DFT results

The (031) surface of Ca3Au [Pnma] was studied in r2SCAN+rVV10, where its surface energy equals 0.62 J/m².
Within r2SCAN+DMFT at 600 K with a fixed double counting, paramagnetic, with an assumed rate for phonons, Mn2Fe7 [P-3m1] is found to have a resistivity at 600 K by DMFT of 85 μΩ cm and a paramagnet's Seebeck coefficient at 600 K by DMFT of -1 μV/K.
scheelite-type silver pertechnetate was studied in HSE06, where its net magnetic moment equals 0.00 μB per atom.
Within r2SCAN, rock-salt vanadium(IV) carbide is found to have a net magnetic moment of 0.00 μB per atom.
Rb2TeO3 [C2/m] was studied in HSE06, where its calculated least direct gap equals 4.93 eV.
orthorhombic CaB2C6 [Fmm2] was studied in r2SCAN+rVV10, where its lattice thermal conductivity along a at 300 K by the Boltzmann equation in r2SCAN equals 79.88 W/(m K), its lattice thermal conductivity along b at 300 K by the Boltzmann equation in r2SCAN equals 11.06 W/(m K), its lattice thermal conductivity along c at 300 K by the Boltzmann equation in r2SCAN equals 68.82 W/(m K), its free path beyond which half of the heat is carried at 300 K by the Boltzmann equation in r2SCAN equals 32.5 nm, its mean lattice thermal conductivity with one isotope of each element at 300 K by the Boltzmann equation in r2SCAN equals 59.90 W/(m K) and its share of the heat-carrying phonons' scattering that is by four-phonon collisions at 300 K by the Boltzmann equation in r2SCAN equals 5.0 %.
Within r2SCAN, rhombohedral AuCrS2 [R-3m] is found to have a density of 6.74 g/cm³, an energy above competing phases of -62 meV/atom and a cohesive energy of 3.96 eV/atom.
Within r2SCAN, the orthorhombic SrPtSn (101) surface [Pnma] is found to have a work function of 2.49 eV.
orthorhombic RaTiO3 [Amm2] was studied in r2SCAN with independent particles and HSE06's gap, at long wavelengths, where its long-wave birefringence by independent particles equals 0.097 and its long-wave refractive index by independent particles equals 2.16.
Within PBEsol, with HSE06's band energies, orthorhombic SrZn2O3 [Pmn21] (carriers: electrons) is found to have an electron mobility from full matrix elements, along the best axis of 150 cm²/(V s), a weighted electron mobility, the mobility times the density-of-states mass to the power 3/2 of 23 cm²/(V s), a momentum relaxation time of electrons of 24 fs, a size of the Seebeck coefficient with 10¹⁸ electrons per cm³, by that model of 300 μV/K, an acoustic phonons' share of the electrons' resistance, to the nearest 5% of 15 % and an electrons' density-of-states mass on HSE06's bands of 0.32 mₑ.
monoclinic Ba2CaRhV2F14 [C2/c] was studied in r2SCAN+U (remark: the magnetic order is undecided), where its largest atomic moment equals 1.51 μB, its magnetisation equals 0.21 T and its lead of parallel spins over the best other order equals 0.0 meV per magnetic atom.
Within r2SCAN+DMFT at 600 K with a fixed double counting, paramagnetic, with an assumed rate for phonons, tetragonal dimanganese arsenide (Mn2As) [P4/nmm] is found to have a resistivity at 600 K by DMFT of 269 μΩ cm and a paramagnet's Seebeck coefficient at 600 K by DMFT of -7 μV/K.
Within HSE06, on the structure from r2SCAN+U, triclinic BiNiO(AsO4) [P-1] is found to have an electronic permittivity of 4.12.
Sr2Y2O5 [Pbam] was studied in a fit to the RPA's screening (on r2SCAN's bands), where its inverse range of the screening equals 1.36 Å⁻¹.
Fe4Zn5 [I4/mmm] was studied in r2SCAN, where its largest atomic moment equals 2.80 μB, its magnetisation equals 1.07 T, its size of the spin polarisation at Fermi level equals 30 % and its lead of parallel spins over the best other order equals 15 meV per magnetic atom.
Within r2SCAN, Li5ReO5 [C2/m] is found to have a largest atomic moment of 0.79 μB, a magnetisation of 0.00 T and a lead of parallel spins over the best other order of -49 meV per magnetic atom.
Within r2SCAN, monoclinic Ba3Al3N5 [C2/c] is found to have a volume of 16.9 Å³ per atom.
Ca3Pd [Pnma] was studied in r2SCAN, where its volume equals 31.5 Å³ per atom.
monoclinic ZrSnF6 [P2/c] was studied in PBE0, of the electrons alone, at long wavelengths, where its birefringence equals 0.105 and its refractive index equals 1.643.
tetragonal HfPt5P [P4/mmm] was studied in time-dependent r2SCAN, where its main peak of electron energy loss by TDDFT equals 27.2 eV.
Within r2SCAN, cubic CoSnSi [F-43m] is found to have a width of the hyperbolic range of photon energy of 0.00 eV, a chroma C* of 9, a lightness L* of 71.8, a redness a* of -7, a yellowness b* of -6 and a least plasma energy over polarisations of 5.82 eV.
Within HSE06, AgZn2InS4 [I-42m] is found to have a calculated least direct gap of 2.21 eV.
As measured, Hg2GeO4 (Fddd) has a volume of 14.35 Å³/atom (diffraction). Within HSE06, orthorhombic Hg2GeO4 [Pnma] is found to have a volume of 17.3 Å³ per atom.
Within G₀W₀@r2SCAN, triclinic BaAs8 [P-1] is found to have an electrons' onset of fast impact ionisation by G0W0 of 3.99 eV, a calculated band gap by G0W0, as the ionisation rates use it of 1.06 eV, a holes' onset of fast impact ionisation by G0W0 of 3.6 eV and a lifetime of electrons 15 eV above the conduction bottom by G0W0 of 0.46 fs.
the orthorhombic Hf3MoZn2 (132) surface [Cmmm] was studied in r2SCAN, where its work function equals 4.27 eV.
Within r2SCAN, tetragonal ScGeO [P4/nmm] is found to have a density of 4.73 g/cm³, an energy above competing phases of 88 meV/atom, a cohesive energy of 5.84 eV/atom and a states at Fermi level of 0.18 per eV per atom.
orthorhombic YRhGa3Ge [Cmcm] was studied in r2SCAN, where its volume equals 17.9 Å³ per atom.
BeSiP2 [I-42d] was studied in DD-r2SCANH, where its calculated band gap equals 2.01 eV.
The (101) surface of WMoSi4 [P4/mmm] was studied in r2SCAN, where its work function equals 5.10 eV.
Within DD-r2SCANH, tetragonal Si2BP [I-42d] is found to have a calculated band gap of 0.99 eV.
Within r2SCAN, cubic Fe10GaB3 [Fm-3m] is found to have a net magnetic moment of 1.68 μB per atom.
Within r2SCAN, triclinic Ca2ZrTiGe2O10 [P-1] is found to have a density of 4.31 g/cm³, an energy above competing phases of 5 meV/atom and a cohesive energy of 6.09 eV/atom.